FeDyO3 orthoferrite by r2SCANh => formation energy from the elements -2.93 eV per atom; vs experimental value: formation enthalpy = -1379 kJ/mol (compiled experimental thermochemistry)
monoclinic Zr4N5 [C2/m], (201) face by r2SCAN => E_vac − E_F 3.17 eV
FeB [Cmcm] by r2SCAN => mass density 6.87 g/cc, decomposition energy (negative if stable) -51 meV per atom, cohesive energy E_c 5.69 eV per atom, D(E_F) 0.46 per eV per atom; vs experimental value: FeB (Pnma): density = 6.75 g/cm³
rhombohedral Ga31WSb8As24 [R3m] by r2SCAN+rVV10 => rigidity modulus 39 GPa, modulus of elasticity 98 GPa
orthorhombic Nd2Te5 [Cmcm] by r2SCAN+rVV10 (remark: 4f levels left out) => computed band gap 0.00 eV
beta-CrHgO4 by r2SCAN => magnetic moment per atom 0.00 μB per atom
orthorhombic ScYO3 [Pnma], (121) face by r2SCAN+U+rVV10 => γ_surf 1.56 J m-2
monoclinic CuLi2O2 [C2/m] by r2SCAN => computed smallest direct band-gap energy E_g,dir 1.63 eV
orthorhombic Sn8CoLa4 [Pmm2] by r2SCAN => average vacancy-set energy 1.25 eV
Au2Sb3 [R-3m], (10-11) surface by r2SCAN+rVV10 => γ_surf 0.61 J m-2
tetragonal ordered Mg0.2Cd0.8S [I-4] by r2SCAN+rVV10 => formation energy from the elements -0.96 eV per atom
orthorhombic MnCs2S2 [Ibam] by r2SCAN+rVV10 => largest atom-resolved magnetic moment 4.08 μB, magnetization 0.00 T, energetic preference for ferromagnetism over the lowest-lying alternative ordering -161 meV per magnetic atom